DFT (PBE) predicts that lanthanum lutetium oxide (LaLuO3) (P63/mmc, no. 194) (at 4 GPa) has a calculated direct band gap of 3.375 eV. As measured, LaLuO3 (Pnma) has an optical gap of 5.6 eV (at an unstated temperature, on a single crystal).

GW (G0W0 from LDA) gives K3Cl2I (P-6m2, no. 187) (at 6 GPa) a calculated bandgap energy of 5.5 eV.

SevenNet-0+D3(BJ) (machine-learned potential) predicts that barium aluminum titanium oxide (BaAl2TiO6) (R32, no. 155) has a cell volume per atom of 11 Å³ per atom.

DFT (PBE) predicts that CrAu4 (I4/m) (+1% uniaxial strain along [100]) has a net spin moment of 0.8 μB/atom.

DFT (PBEsol) gives indium aluminum sulfide (InAlS3) (P63/mmc, no. 194) (-1% uniaxial strain along [11-20]) (remark: doubtful) an orientationally averaged electronic relative permittivity εr,∞ of 7.641 and a long-wavelength index of refraction (isotropic average) of 2.764.

PBE0@PBE gives ordered GeS0.375Se0.5Te0.125 (Pm, no. 6) a calculated direct band gap of 1.645 eV.

r2SCAN meta-GGA gives indium gallium oxide (InGaO3) (Cm, no. 8) a cell volume per atom of 12 Å³ per atom. Experiment gives InGaO3 (P63/mmc) a volume of 11.42 Å³/atom (diffraction).

HSE06 hybrid DFT gives ZrSiC2 (P63mc) (+1% biaxial strain in the (0001) plane) a calculated direct band gap of 1.620 eV.

PET-OMAD-S (machine-learned potential) predicts that lithium tetrabromopalladate (Li2PdBr4) (P4/mmm, no. 123) has an E_f of -1.0 eV/atom.

r2SCAN meta-GGA gives rock-salt NaBr (Fm-3m) a calculated bandgap energy of 5.0 eV. In experiments on it, the band gap is 7.1 eV.

PET-MAD-S 1.6 (machine-learned potential) predicts that lanthanum aluminum germanide (LaAlGe) (I41md, no. 109) has an E_f of -0.8 eV/atom.

r2SCAN meta-GGA gives lanthanum indium silicide (LaIn3Si2) (P6/mmm, no. 191) (remark: doubtful: it includes the strain energy of another functional's geometry) an E_f of 0.0 eV/atom.

DFT (PBE) gives ordered In0.5GaAl0.5O3 (R3, no. 146) an E_f of -2.0 eV/atom.

MACE-MPA-0 (machine-learned potential) predicts that scandium orthoniobate (ScNbO4) (P21, no. 4) has a Voigt–Reuss–Hill shear modulus of 79.07 GPa, a Young's modulus (Voigt–Reuss–Hill average) of 208.5 GPa, a polycrystalline Poisson's ratio ν (Hill average) of 0.319, a longitudinal wave velocity of the polycrystalline aggregate of 7.760 km s⁻¹, a polycrystalline shear wave velocity of 4.005 km s⁻¹ and a Debye temperature from elastic constants of 594.3 K.

MACE-MPA-0+D3(BJ) (machine-learned potential) predicts that Sb2OSe2 (P4/nmm, no. 129) has a cell volume per atom of 22 Å³ per atom.

DFT (PBE) predicts that wurtzite InAs (P63mc) (+2% uniaxial strain along [1-100]) has a mean ε_trans of -0.526 %.

PET-OMat-S (machine-learned potential) predicts that manganese nickel fluoride (MnNiF4) (Cmmm, no. 65) (-2% biaxial strain in the (001) plane) has a cell volume per atom of 12 Å³ per atom.

PET-OMAD-S (machine-learned potential) predicts that spinel Ni2CoS4 (+2.4% biaxial strain in the (001) plane, other dimensions held) has a strain energy of 17.32 meV atom⁻¹ and an average in-plane stress (tensile positive) of 7.417 GPa.

r2SCAN meta-GGA gives calcium beryllium arsenide (CaBe2As2) (P-3m1, no. 164) (-2% uniaxial strain along [0001]) a mean ε_trans of 0.377 %.

GW (G0W0 from PBE) gives tetragonal perovskite barium titanium oxide (-0.75% biaxial strain in the (100) plane) a calculated bandgap energy of 3.3 eV. In experiments on BaTiO3 (P4mm), the band gap is 3.2 eV (undoped).

GFN1-xTB (tight binding) predicts that Pt3SnSSe7 (P3m1, no. 156) (+1.6% biaxial strain in the (0001) plane) has a cell volume per atom of 19 Å³ per atom.

DFT (PBEsol) gives L12 NbCo3 (Pm-3m) a lowest zone-centre optic mode frequency (negative when imaginary) of 191.4 cm^-1.

PW91 gives CaMoO3 (Cmcm) a density of states N(E) averaged over approximately EF ± 0.2 eV of 0.448 states/eV per atom.

DFT (PBE) gives ordered TiTe0.25S0.75 (P-6m2, no. 187) a cell volume per atom of 16 Å³ per atom.

r2SCAN meta-GGA gives NbW2Mo3 intermetallic (C2/m, no. 12) (+1.6% biaxial strain in the (010) plane) a cell length a of 9.675 angstrom, a cell parameter along the b axis of 4.444 angstrom, a c lattice constant of 5.589 angstrom, a theoretical density of 12.65 g/cm³, a mean nearest-neighbour distance of 2.740 angstrom and a shortest W nearest-neighbour distance of 2.726 angstrom.

r2SCAN meta-GGA gives ordered Mg0.2Cd0.6Zn0.2Te (Cm, no. 8) (+2% biaxial strain in the (001) plane) a directionally averaged hole effective mass (harmonic mean) of 0.270 m_0, a strain energy of 4.244 meV atom⁻¹ and an average in-plane stress (tensile positive) of 1.060 GPa.

DFT (PBE) predicts that Mg2CdZn3O6 (P3m1) has a calculated bandgap energy of 0.5 eV.

DFT-LDA gives GaBNP (P-6m2) a calculated bandgap energy of 0.8 eV.

DFT (PBE) predicts that tetragonal zirconium oxide has a cell volume per atom of 12 Å³ per atom. As measured, it has a volume of 11.13 Å³/atom (diffraction).

MEAM (force field) predicts that Co3Pd intermetallic (Imm2, no. 44) (-2.4% biaxial strain in the (010) plane) has a strain energy of 23.01 meV atom⁻¹ and an average in-plane stress (tensile positive) of -13.29 GPa.

rSCAN predicts that aluminium (Al) (I-43d, no. 220) has a density of states N(E) averaged over approximately EF ± 0.2 eV of 0.392 states/eV per atom.

MACE-MPA-0 (machine-learned potential) predicts that iron cobalt tungsten oxide (FeCoW2O8) (P2, no. 3) (+1% biaxial strain in the (001) plane) has a cell volume per atom of 12 Å³ per atom.